Simulation summary

SrSnS2 (space group Cm) was studied in DFT (PBEsol) (remark: without LO-TO splitting), where its maximum zone-center phonon frequency (no LO-TO splitting) equals 218 1/cm. Within r2SCAN meta-GGA, V4ReCu3As4 (space group I4mm) is found to have a near-Fermi-level density of states (DOS, window half-width ≈ 0.4 eV) of 0.504 states/eV per atom and a highest zone-center phonon frequency of the computed cell of 324.7 1/cm. VNbC2 (space group P-6m2) was studied in r2SCAN meta-GGA, where its ρλ perpendicular to the c-axis equals 10.94 10⁻¹⁶ Ω m² and its ρ0 × λ (∥ c) equals 5.844 10⁻¹⁶ Ω m². CaMg3 (space group Fm-3m) was studied in DFT (PBEsol), where its bulk modulus B0 equals 32 GPa. Cd3Hg5S6Se2 (space group P3m1) was studied in HSE06 hybrid DFT, where its computed direct band gap equals 0.436 eV. Within r2SCAN+rVV10, Mg2GeZnO4 (space group Pmm2) (on the lattice of Mg2SnZnO4) is found to have a lowest Γ-point phonon frequency excluding acoustic modes (imaginary reported as negative) of -282.2 1/cm. Within SOGGA, AuCu2Sn (space group Amm2) is found to have a near-Fermi-level density of states (DOS, window half-width ≈ 0.2 eV) of 0.258 states/eV per atom. Within r2SCAN meta-GGA, MgHf3C (space group Pm-3m) (on the lattice of MgTi3C) is found to have a near-Fermi-level density of states (DOS, window half-width ≈ 0.2 eV) of 0.354 states/eV per atom, a ħω_p (directional average) of 4.528 eV and a direction-averaged ρλ of 14.46 10⁻¹⁶ Ω m². ordered Mg0.75Cd0.25O (space group P4/nmm) was studied in DFT (PBEsol), where its bulk modulus B0 equals 153 GPa. Within r2SCAN meta-GGA, Ga2AlAs3 (space group C2221) is found to have a formation energy per atom of -0.51 eV atom⁻¹. barium hexafluoropalladate (space group Fm-3m) was studied in r2SCAN meta-GGA, where its formation energy per atom equals -2.53 eV atom⁻¹. Within optB88-vdW, PdCd (space group Pm-3m) (remark: doubtful) is found to have an average electron speed at the Fermi level of 7.770 10⁵ m/s. Within PET-OMat-S (machine-learned potential), TiCu4 (space group I4/m) (remark: without LO-TO splitting) is found to have a maximum zone-center phonon frequency (no LO-TO splitting) of 258 1/cm. Within PET-OMAD-S (machine-learned potential), Pt4InSn7 (space group P-43m) is found to have a volume of 22.2 A^3/atom. Within PET-OMAD-S (machine-learned potential), W5TiAl2 (space group P-4m2) is found to have a lowest Γ-point phonon frequency excluding acoustic modes (imaginary reported as negative) of 105.0 1/cm. SrNa6F8 (space group R-3) was studied in r2SCAN meta-GGA, where its lowest Γ-point phonon frequency excluding acoustic modes (imaginary reported as negative) equals 89.91 1/cm, its direction-averaged optical dielectric constant equals 1.871, its orientationally averaged refractive index in the long-wavelength limit equals 1.368 and its linear birefringence (e-ray index minus o-ray index) equals 0.008. ordered Ba0.5Sr0.5Ga (space group P4/mmm) was studied in HSE06 hybrid DFT (remark: doubtful: it includes the strain energy of another functional's geometry), where its formation energy per atom equals -0.33 eV atom⁻¹. WMoGeSi3 (space group Cm) was studied in DFT-LDA (remark: doubtful: it includes the strain energy of another functional's geometry), where its formation energy per atom equals -0.40 eV atom⁻¹. Within HSE06 hybrid DFT, TiCo2Ge (space group Fm-3m) (+2% biaxial strain in the (110) plane) (remark: doubtful) is found to have a computed band gap Eg of 0.00 eV. RuAl3 (space group Pmmn) was studied in OFR2, where its near-Fermi-level density of states (DOS, window half-width ≈ 0.2 eV) equals 0.616 states/eV per atom. MgPbF6 (space group Fm-3m) was studied in HSE06+BSE, where its Eb^exc of the direct-exciton ground state equals 2.438 eV, its spectral position of the lowest-energy bright exciton equals 3.488 eV and its index of refraction at 589 nm (excitons included) equals 1.538. Ni5Tl (space group Cmmm) was studied in BLYP, where its near-Fermi-level density of states (DOS, window half-width ≈ 0.2 eV) equals 1.622 states/eV per atom, its degree of spin polarisation around EF equals -63.35 % and its highest spin magnetic moment among all atomic sites equals 0.437 μ_B. Within DFT-LDA, Be5Co (space group F-43m) is found to have a formation energy per atom of -0.21 eV atom⁻¹. Within rev-vdW-DF2, Ba2AgCuSb2 (space group P-6m2) is found to have a formation energy per atom of -0.72 eV atom⁻¹. Na2TiTeO6 (space group R3) was studied in DFT (PBEsol), where its direction-averaged optical dielectric constant equals 3.886, its orientationally averaged refractive index in the long-wavelength limit equals 1.971 and its linear birefringence (e-ray index minus o-ray index) equals -0.403. Within G0W0+BSE, aluminum tantalate (space group F-43m) is found to have an Eb^exc of the direct-exciton ground state of 2.163 eV, a spectral position of the lowest-energy bright exciton of 5.983 eV and an index of refraction at 589 nm (excitons included) of 1.549. Ta10CoIr (space group C2/m) was studied in PET-OMat-S (machine-learned potential), where its Voigt–Reuss–Hill shear modulus equals 72.08 GPa, its modulus of elasticity (Hill average) equals 193.7 GPa, its highest zone-center phonon frequency of the computed cell equals 187.5 1/cm, its enthalpy of mixing ΔH_mix from the Cmmm end members Ta5Ir and Ta5Co equals 1.149 meV atom⁻¹, its Poisson's ratio (Voigt–Reuss–Hill average) equals 0.344 and its polycrystalline P-wave velocity equals 4.274 km s⁻¹. ordered Sr0.5Ca0.5Cd (space group Amm2) (on the lattice of SrCaAg2) was studied in r2SCAN meta-GGA, where its near-Fermi-level density of states (DOS, window half-width ≈ 0.2 eV) equals 0.804 states/eV per atom, its average electron speed at the Fermi level equals 4.453 10⁵ m/s, its ħω_p (directional average) equals 4.442 eV and its direction-averaged ρλ equals 14.03 10⁻¹⁶ Ω m². Within PET-OMat-S (machine-learned potential), BaCaAuAg (space group F-43m) is found to have a formation energy per atom of -0.48 eV atom⁻¹. Y5Sc3O4 (space group C2) was studied in MACE-MPA-0 (machine-learned potential), where its formation energy per atom equals -1.93 eV atom⁻¹. ordered GaAs0.4Sb0.6 (space group I-4m2) was studied in PET-OMAD-S (machine-learned potential), where its volume equals 26.1 A^3/atom. 10H-silicon carbide (space group P3m1) (at 4 GPa) was studied in r2SCAN meta-GGA (remark: without LO-TO splitting), where its maximum zone-center phonon frequency (no LO-TO splitting) equals 983 1/cm. Experimentally, SiC (3-layer polytype, F-43m) at ambient pressure has a highest zone-centre phonon of 795 cm⁻¹ (Raman).